{"formula": "barium bromide iodide (BaIBr)", "sg": "Pnma", "xc": "hybrid DFT (HSE06)", "theoretical least direct gap [eV]": 4.44, "theoretical band gap with spin-orbit coupling [eV]": 4.15, "theoretical least direct gap with spin-orbit coupling [eV]": 4.15, "observed": "optical gap 5.3 eV (78 K), band gap 5.58 eV (measured exciton peak)"}
{"formula": "La2Ni4InSn3 intermetallic", "sg": "P-4m2", "xc": "DFT (r2SCAN)", "states at Fermi level with spin-orbit coupling [per eV per atom]": 0.70}
{"formula": "Li8LuO6 (lithium lutetium oxide)", "sg": "R-3", "xc": "DFT (r2SCAN)", "formation energy [eV/atom]": -2.18}
{"formula": "Rh6Zn5Ga", "sg": "Cmmm", "xc": "DFT (r2SCAN)", "resistivity times mean free path along worst axis [×10⁻¹⁶ Ω m²]": 9.19}
{"formula": "Mo3Zn2N (molybdenum zinc nitride)", "sg": "P4_132", "xc": "DFT (r2SCAN)", "formation energy [eV/atom]": -0.20}
{"formula": "Rb2AlPu3O12 (rubidium aluminum plutonium oxide)", "sg": "R-3m", "xc": "DFT (r2SCAN)", "electron density of states mass [m_e]": 4.1, "effective density of conduction states at 300 K [per cm³]": 2.1e+20, "distance to the next conduction band of its spin [eV]": 0.00, "distance to the conduction bottom of the other spin [eV]": 0.46, "hole mass [m_e]": 38, "hole density of states mass [m_e]": 14}
{"formula": "TlNdSe2 (thallium neodymium selenide)", "sg": "R-3m", "xc": "r²SCAN+rVV10", "bulk over shear modulus": 1.76, "longitudinal sound speed [km/s]": 3.31, "transverse sound speed [km/s]": 1.88, "mean sound speed [km/s]": 2.09, "Debye temperature [K]": 200, "minimum lattice thermal conductivity [W/(m K)]": 0.40}
{"formula": "Mg2Ag8Sn intermetallic", "sg": "C2/m", "xc": "DFT (r2SCAN)", "electrons per atom (filled shells, Ag 4d)": 9.9, "band centre from the Fermi level (filled shells, Ag 4d) [eV]": -5.11, "electrons per atom (filled shells, Sn 5s)": 1.7, "band centre from the Fermi level (filled shells, Sn 5s) [eV]": -7.47, "electrons per atom (filled shells, Sn 5p)": 3.3, "band centre from the Fermi level (filled shells, Sn 5p) [eV]": -3.34}